Formula & Symmetry & Case & Functional & Remark & Result & experiment \\
\hline
BaNaH3 & R-3c & - & r²SCAN & - & volume per atom 15.8 Å³/atom & - \\
BaNH & P4/nmm & - & r2SCAN+rVV10 & - & net magnetic moment μ 0.00 Bohr magnetons per atom & - \\
ZnCuPt2 & I4/mmm & - & r²SCAN & - & volume per atom 13.8 Å³/atom & - \\
face-centered cubic Au & - & - & r2SCAN+rVV10 & - & net magnetic moment μ 0.00 Bohr magnetons per atom & - \\
Ba11Te3Se6F4 & R-3m & - & r2SCAN+rVV10 & - & ρ_calc 5.04 g/cm^3; energy above the lowest-energy combination of other phases 39 meV atom⁻¹; cohesive energy 4.89 eV per atom & - \\
delafossite-type TaCuN2 & - & - & r2SCAN+rVV10 & - & formation enthalpy -0.74 eV per atom & - \\
Al3RhHf2 (10-11) & R-3m & - & r2SCAN+rVV10 & - & specific surface energy 2.16 J/m² & - \\
fluorite-type SrCl2 & Fm-3m & - & r2SCAN+rVV10 & - & formation enthalpy -2.92 eV per atom & formation enthalpy = -833.85 kJ/mol, or -2.8808 eV/atom (298.15 K) \\
fourfold-coordinated vacancy adjacent to Ta and Al in HfO2 at Δμ(O) = −1.8 eV & - & - & VASP (PBEsol, Makov-Payne) & - & optical depth of the first trapped electron 2.46 eV; effective electron correlation energy U 0.146 eV & - \\
TaLaC2 & P4/nmm & - & r²SCAN & - & formation enthalpy -0.46 eV per atom & - \\
cation-first junction between GaInP2 and underlying Ga3InAs4 held at +0% strain & - & - & our DFT code (PBE) & positive if it keeps its carrier in the second material & offset between the conduction band minima 0.489 eV & - \\
AlZn2AsO6 & R3 & - & r²SCAN & - & formation enthalpy -1.97 eV per atom & - \\
K3BiS3 & P213 & - & r2SCAN+rVV10 & - & net magnetic moment μ 0.00 Bohr magnetons per atom & - \\
VTlO3 & Pbcm & - & r²SCAN & - & ρ_calc 6.05 g/cm^3; energy above the lowest-energy combination of other phases 2 meV atom⁻¹; cohesive energy 5.16 eV per atom & density = 6.09 g/cm³ (290 K) \\
Au8Mg (001) & C2/m & - & r²SCAN & - & WF 5.20 eV & - \\
Al2Ga2Eu & I4/mmm & - & r²SCAN & - & volume per atom 20.0 Å³/atom & - \\
Si: silicon with 1 C and 2 Si added, in charge state +2, structure 3ec8ce & - & - & r²SCAN & - & E − E_initial -0.44 eV & - \\
HgSb2O6 & P-31m & - & r2SCAN+rVV10 & - & ρ_calc 7.61 g/cm^3; energy above the lowest-energy combination of other phases 2 meV atom⁻¹; cohesive energy 3.95 eV per atom & - \\
LuPt2Si2 & P4/nmm & - & r²SCAN & - & volume per atom 16.7 Å³/atom & LuPt2Si2 (I4/mmm): volume = 16.67 Å³/atom (diffraction) \\
AlOs2LuC & Cmcm & - & r²SCAN & - & net magnetic moment μ 0.05 Bohr magnetons per atom & - \\
NiThSi3 (100) & I4mm & - & r²SCAN & - & molecular H2 adsorption energy (DFT, r2SCAN) -0.16 eV & - \\
Ti2Sb (001) & I4/mmm & - & PET-MAD, on a structure that it relaxed and DFT didn't & - & E_ads(H) (MLIP relaxation and energy) 0.30 eV; E_ads(C) (MLIP relaxation and energy) 3.40 eV; CH3 adsorption energy from relaxation with a machine-learned potential 0.79 eV & - \\
InKO2 & R-3m & - & r²SCAN & - & ρ_calc 5.33 g/cm^3; energy above the lowest-energy combination of other phases -118 meV atom⁻¹; cohesive energy 4.04 eV per atom & - \\
As-doped Si (35 nm, 4×10²⁰ cm⁻³) on B-doped Si (1×10¹⁷ cm⁻³) annealed for 0.5 s at 1100 °C & - & - & our DFT code (PBEsol) & - & junction movement during drive-in 5.36 nm; sheet rho 212 Ω/sq; junction steepness 0.480 nm/decade; active doping level at the surface 14.3 10¹⁹ cm⁻³ & - \\
V2Tl4O7 & P-3m1 & - & r2SCAN+rVV10 & - & volume per atom 17.7 Å³/atom & volume = 18.17 Å³/atom (293 K, diffraction) \\
CoNbP & Pnma & - & r²SCAN & - & formation enthalpy -0.88 eV per atom & - \\
ThPt3Hg & I4/mmm & (001) surface & r2SCAN+rVV10 & - & specific surface energy 1.37 J/m² & - \\
Mo2ScNaO8 & C2/c & - & NEVPT2 & - & vertical excitation energy to the ⁴T2 state of Cr(III) 1.98 eV; E(⁴T_1(F)) of Cr³⁺ 2.99 eV & - \\
Cd knocked out of GaAs at −2.5% strain & - & - & PBEsol Born-Oppenheimer dynamics & - & displacement threshold Td 6.87 eV & - \\
CdTl2O2Cl4 & C2/m & - & r2SCAN+rVV10 & - & calculated monolayer Eg,dir − Eg 0.34 eV; monolayer ionization potential 7.83 eV; vacuum level offset ΔE_vac between the two sides of an isolated layer 0.00 eV; calculated bulk-to-monolayer band-gap widening 0.34 eV; areal magnetization of an isolated monolayer 0 μB per nm² & - \\
Ru3LuB2 (10-10) & P6/mmm & - & PET-MAD & - & transition-state energy for N2 dissociation (MLIP energies and geometries) -0.27 eV; machine learning force field (MLFF) energy of nondissociative N2 adsorption at MLFF-relaxed geometries -1.75 eV; machine-learned force field (MLFF) energy of side-by-side N2 dissociation products at MLFF-optimized geometries -1.63 eV & - \\
NpGeAs & P21/m & - & r²SCAN & - & volume per atom 23.5 Å³/atom & - \\